Simulation summary

| Compound | Space group | System | Functional | Remark | Result | expt. |
|---|---|---|---|---|---|---|
| CsKBr2 | P-3m1 | +0.75% biaxial strain in the (0001) plane | GGA-PBEsol | - | calculated electronic band gap 4.24 eV | - |
| CoMnB<sub>2</sub> | Amm2, orthorhombic | - | SevenNet-l3i5 (machine-learned potential) | - | lowest optical-branch frequency at the BZ center (negative for an imaginary mode) 190.1 cm-1 | - |
| hematite (Fe<sub>2</sub>O<sub>3</sub>) | - | +4.5% equibiaxial strain in (0001) | MACE-MPA-0 (machine-learned potential) | - | energy difference ΔE with respect to the unstrained lattice 44.26 meV per atom; average in-plane stress (tensile positive) 15.00 GPa | - |
| Al<sub>2</sub>B<sub>4</sub>N<sub>5</sub>As | P3m1, trigonal | - | PBE+D3(BJ) | - | enthalpy of formation -0.62 eV/atom | - |
| NiAl4 | C2/m | at 15 GPa | GGA-PBE | - | mean atomic volume 13.1 Å³/atom | - |
| Fe<sub>23</sub>B<sub>3</sub>C<sub>3</sub> | R3m, rhombohedral | - | GGA-PBE | - | unit-cell edge length a 7.442 Å; c-axis length 18.24 Å | - |
| BaPtSb | P-6m2, hexagonal | - | GGA-PBEsol | - | near-Fermi-level density of states (DOS, window half-width ≈ 0.2 eV) 0.660 states/eV per atom | - |
| β-CsCoO<sub>2</sub> | - | - | PBE+U | - | unit-cell edge length a 6.150 Å; unit-cell edge length b 12.44 Å; c-axis length 8.383 Å | a = 5.994, b = 12.253, c = 8.274 Å (300 K, neutron powder diffraction, on the paper's own axes) |
| Ta2Mo2Ge3Si5 | Amm2 | - | r²SCAN | - | near-Fermi-level density of states (DOS, window half-width ≈ 0.4 eV) 0.268 states/eV per atom | - |
| cubic diamond (C) | - | at a pressure of 6 GPa | GGA-PBEsol | - | mean atomic volume 5.6 Å³/atom | C (Fd-3m) at ambient pressure: volume = 5.67 Å³/atom (303 K, diffraction) |
| ZrPd<sub>2</sub>NiGe<sub>4</sub> | Pm, monoclinic | - | LDA | - | near-Fermi-level density of states (DOS, window half-width ≈ 0.2 eV) 0.485 states/eV per atom | - |
| B2 RuAl | Pm-3m | +1.2% uniaxial strain along [110] | GGA-PBE | - | lowest optical-branch frequency at the BZ center (negative for an imaginary mode) 295.5 cm-1 | - |
| WSSe | - | sheet, -1.6% biaxial strain in its plane | PBE0@PBE | - | calculated lowest direct bandgap 3.304 eV | - |
| ordered In<sub>0.5</sub>Al<sub>0.5</sub>P | P3m1, trigonal | - | PET-OMat-S+D3(BJ) (machine-learned potential) | - | mean atomic volume 22.8 Å³/atom | - |
| CsCl-type CsBr | Pm-3m, cubic | - | r²SCAN | - | mean atomic volume 40.5 Å³/atom | - |
| Hg<sub>7</sub>SSe<sub>6</sub> | Imm2, orthorhombic | - | Stillinger-Weber (force field) | - | mean atomic volume 27.7 Å³/atom | - |
| SbCrF<sub>7</sub> | P2<sub>1</sub>/m, monoclinic | - | PBE+U | - | largest local spin magnetic moment μ<sub>spin</sub> 3.770 Bohr magnetons | - |
| CoNi<sub>3</sub>B<sub>2</sub> | Fmm2, orthorhombic | -3% [001] uniaxial strain | GGA-PBE | - | mean atomic volume 8.6 Å³/atom | - |
| WMo<sub>5</sub>N<sub>6</sub> | C2/m, monoclinic | - | PET-MAD-S 1.6 (machine-learned potential) | without LO-TO splitting | maximum zone-center phonon frequency (no LO-TO splitting) 574 cm-1 | - |
| AlB<sub>3</sub>N<sub>2</sub>As<sub>2</sub> | Pmm2, orthorhombic | at a pressure of 2 GPa | HSE06@PBE | - | calculated lowest direct bandgap 1.655 eV | - |
| ordered HgS<sub>0.5</sub>Se<sub>0.5</sub> | P3m1, trigonal | - | Stillinger-Weber (force field) | - | mean atomic volume 26.6 Å³/atom | - |
| HfO2 | - | sheet | GGA-PBEsol | without LO-TO splitting | maximum zone-center phonon frequency (no LO-TO splitting) 553 cm-1 | - |
| FeBr<sub>3</sub> | R-3, rhombohedral | - | rev-vdW-DF2 | not the ground state | near-Fermi-level density of states (DOS, window half-width ≈ 0.2 eV) 0.748 states/eV per atom; spin polarization near E<sub>F</sub> -5.62 %; largest local spin magnetic moment μ<sub>spin</sub> 3.694 Bohr magnetons | ordered moment = 4.9 μB (single crystal, for Fe, 4.8 K, single-crystal neutron diffraction) |
| AgInI<sub>2</sub> | - | two-dimensional crystal, -0.8% uniaxial strain along the shortest lattice vector | HSE06@PBE | - | ionization potential (IP) 5.91 eV | - |
| ordered Hf<sub>0.25</sub>Zr<sub>0.25</sub>Ti<sub>0.5</sub>Se<sub>2</sub> | C222, orthorhombic | - | SevenNet-0 (machine-learned potential) | - | mean atomic volume 25.4 Å³/atom | - |
| ordered W<sub>0.5</sub>Mo<sub>0.5</sub>N | P-6m2, hexagonal | - | LAK | - | mean atomic volume 10.3 Å³/atom | - |
| ordered W<sub>0.75</sub>Mo<sub>0.25</sub>Si<sub>2</sub> | P2/m, monoclinic | +1.5% equibiaxial strain in (010) | GGA-PBEsol | - | mean atomic volume 13.7 Å³/atom | - |
| InBiS<sub>2</sub> | P-6m2, hexagonal | - | GGA-PBEsol | - | mean atomic volume 27.7 Å³/atom | - |
| Hf<sub>2</sub>Zr<sub>4</sub>Ni<sub>3</sub>Pt<sub>3</sub>Ge<sub>6</sub> | P-4m2, tetragonal | strained +0.75% in shear between [100] and [001] | GGA-PBEsol | - | average distance from each atom to its closest neighbor 2.570 Å; shortest Pt nearest-neighbour distance 2.608 Å; longest Pt bond length in the first coordination shell 2.646 Å | - |
| InAl<sub>5</sub>Sb<sub>2</sub>As<sub>4</sub> | Pmm2, orthorhombic | - | SCAN | doubtful: it includes the strain energy of another functional's geometry | enthalpy of formation -0.40 eV/atom | - |
| ordered Ge<sub>0.75</sub>Sn<sub>0.25</sub> | P-3m1, trigonal | +0.8% equibiaxial strain in (0001) | GGA-PBEsol | - | lowest optical-branch frequency at the BZ center (negative for an imaginary mode) 36.30 cm-1 | - |
| Bi-II | - | - | SevenNet-l3i5 (machine-learned potential) | - | relative total energy (Pm-3m phase taken as zero) 4.42 meV per atom | - |